Computed values

orthorhombic ScNiC2 (Amm2, #38); DFT (r2SCAN); shear modulus G: 104.6 GPa; elastic modulus: 263 GPa
monoclinic SrLaHg2As3 (P21/m, #11); HSE06 with spin-orbit coupling; HSE06 band gap including spin–orbit coupling: 0.00 eV; E_inv (HSE06, negative for inverted bands): -0.01 eV; HSE06 topological band gap: 0.00 eV
tetragonal CaZrH4 (P4/mmm, #123); DFT (r2SCAN); volume per atom: 10.6 Å³ per atom
orthorhombic LaAg2GaS4 (I222, #23); hybrid DFT (HSE06); E_form: -1.05 eV per atom
tetragonal VCrH3 (P4/nmm, #129); DFT (r2SCAN); E_form: -0.15 eV per atom
tetragonal CsHg2InF6 (I-4, #82); r²SCAN+rVV10; frequency of the highest optical mode at q = 0 neglecting LO–TO splitting: 525 cm⁻¹
cubic Cs3CoF6 (Fm-3m, #225); r²SCAN+U; E_form: -2.72 eV per atom
tetragonal ZnAl (P4/nmm, #129); DFT (r2SCAN); density ρ: 5.06 g cm⁻³; E_hull (compound itself excluded from the hull): 22 meV/atom; E_coh: 2.51 eV per atom; Fermi-level density of states: 0.27 per eV per atom
rhombohedral LiTe3 (R-3m, #166), element: Te; r²SCAN, initial state alone; average Te 3d5/2 binding energy in the initial-state approximation: 572.78 eV; largest initial-state Te 3d5/2 core-level shift between any two sites: 1.02 eV
tetragonal SmRhP (I41md, #109); DFT (r2SCAN) (remark: 4f levels left out); calculated band gap: 0.00 eV
Pd2AgH2 (I4/mmm); anisotropic Eliashberg theory in r²SCAN; Tc within anisotropic Migdal-Eliashberg theory at the r2SCAN level: 35.6 K
monoclinic Cu2MnHfS4 (Pm, #6); r²SCAN+rVV10; largest site-resolved magnetic moment: 4.21 μ_B; saturation magnetization: 0.00 T; energy of the lowest non-ferromagnetic order relative to the ferromagnetic state: -23 meV per magnetic atom
hexagonal Ca2ReOs3 (P63/mmc, #194); DFT (r2SCAN); E_form: 0.08 eV per atom
tetragonal ThCdSbN (P4/nmm, #129); hybrid DFT (HSE06); calculated band gap: 0.85 eV
cubic LuZrPd2 (Fm-3m, #225); DFT (r2SCAN); density ρ: 10.32 g cm⁻³; E_hull (compound itself excluded from the hull): 74 meV/atom; E_coh: 5.30 eV per atom; Fermi-level density of states: 0.69 per eV per atom
CsCl-type YRh; DFT (r2SCAN); volume per atom: 20.0 Å³ per atom [expt.: volume = 19.77 Å³/atom (diffraction)]
rhombohedral ordered NaBa0.5Sr0.5H3 (R3, #146); DFT (r2SCAN); calculated band gap: 3.74 eV
orthorhombic YAs2O4I (Amm2, #38); r²SCAN+rVV10; calculated band gap: 2.40 eV
tetragonal SrGa4 (I4/mmm, #139); DFT (PBEsol); λ × mean-squared phonon energy: 72 meV²; ω_log: 11.4 meV
orthorhombic Na4Li2Te5 (Imm2, #44); DFT (r2SCAN); calculated smallest direct gap: 0.28 eV
NaBaSb (P63/mmc); r²SCAN+rVV10; E_form: -1.03 eV per atom
orthorhombic Sr8Cu3In4N5 (Immm, #71); r²SCAN+rVV10, for the best-conducting or the mean polarisation; energy of the first plasmon for the polarisation of highest conductivity or averaged over polarisations: 1.00 eV
tetragonal Cs2Au (I4/mmm, #139); DFT (r2SCAN); electron-phonon resistivity at 300 K: 43.8 micro-ohm cm
cubic Tl3NbTe4 (I-43m, #217); r²SCAN+rVV10; volume per atom: 35.4 Å³ per atom